* C10H8I2N2Pt (C2/c): HSE06+D3 average volume per atom 13.3 A^3/atom; vs experimental value: volume = 13.24 Å³/atom (295 K, diffraction)